First-principles data

Re$_{3}$Mo$_{5}$ in No. 115 by r2SCAN => formation energy from the elements 0.01 eV atom⁻¹
KSe in No. 189 by r2SCAN, on the structure from r2SCAN, of the electrons alone => r2SCAN refractive index 1.828, r2SCAN birefringence 0.347
BiRb$_{2}$Cl$_{3}$F$_{2}$ in No. 11 by r2SCAN+rVV10 => density ρ 4.36 g/cm3, cohesive energy (E$_{coh}$) 3.49 eV atom⁻¹
CsPO$_{3}$ in No. 14 by r2SCAN+rVV10 => formation energy from the elements -2.48 eV atom⁻¹ [lab value: formation enthalpy = -1241 kJ/mol (298.15 K, National Bureau of Standards evaluation)]
YKS$_{2}$ in No. 166 by r2SCAN => electron density-of-states effective mass 1.48 m₀, minimum directional electron effective mass 0.53 m₀, heaviest principal electron mass 0.77 m₀, splitting between the lowest and next conduction bands at the conduction band minimum 2.78 eV, DOS effective mass m$_{d}$* for holes 1.80 m₀, m$_{h}$* along the lightest direction 0.65 m₀
NaSi$_{2}$N$_{3}$ in No. 44 by HSE06 => average volume per atom 10.6 A^3/atom [lab value: NaSi2N3 (Cmc21): volume = 10.59 Å³/atom (293 K, diffraction)]
ErPt2B2C in No. 139 by isotropic Eliashberg theory in PBEsol => isotropic Eliashberg T$_{c}$ 16.3 K
BaCN$_{2}$ in No. 12 by r2SCAN+rVV10 => density ρ 3.69 g/cm3, cohesive energy (E$_{coh}$) 5.83 eV atom⁻¹ [lab value: BaCN2 (orthorhombic, Pn21a or Pnma): density = 3.11 g/cm³ (single crystal, X-ray density, X-ray diffraction)]
Pd$_{3}$P$_{2}$S$_{8}$ in No. 164 by HSE06+D3 => net spin moment 0.00 μ_B/atom
AlKGeO$_{4}$ in No. 82 by r2SCAN => formation energy from the elements -2.45 eV atom⁻¹
Zn$_{2}$Au$_{5}$Rb$_{2}$Cs in No. 38 by r2SCAN => flat-surface solar absorptance 49 %, Q$_{LSP}$ (−ε′/ε″) at 555 nm 0.00, reflectance R at λ = 555 nm 43 %, visible light transmittance of a film 10 nm thick 36 %, reflectivity difference ΔR between polarisations at λ = 555 nm 7 points
LiCaAl4 in F-43m by r2SCAN => hyperbolic bandwidth 0.00 eV, C* value in CIELAB colour space 11, CIELAB lightness 80, a* (redness/greenness) 11, yellowness (b*) -2, plasma energy (minimum over polarisation directions) 6.59 eV